DFT results

We ran r²SCAN on Ca2DySi3 [Cmcm] and found that its volume is 23 Å³ per atom. We ran HSE06+D3 on CdIn2Te2O10 [P42/mnm] and found that its volume is 12 Å³ per atom. When CsYCdTe3 [Cmcm] is calculated with r2SCAN+rVV10, the volume is 37 Å³ per atom. We ran r2SCAN+rVV10 on K2Au2ZrTe4 [C2] and found that its volume is 34 Å³ per atom. We ran r2SCAN+rVV10 on SrAgBi [P4/nmm] and found that its volume is 29 Å³ per atom. Experimentally, SrAgBi (P63/mmc) has a volume of 29.10 Å³/atom (diffraction). We ran r²SCAN on CsPt4P [P4/mmm] and found that its volume is 22 Å³ per atom. When ScInS3 [I41/amd] is calculated with r²SCAN, the volume is 23 Å³ per atom. We ran r2SCAN+rVV10 on TiS3 [P21/m] and found that its volume is 19 Å³ per atom. In experiments on it, the volume is 18.12 Å³/atom (293 K, diffraction).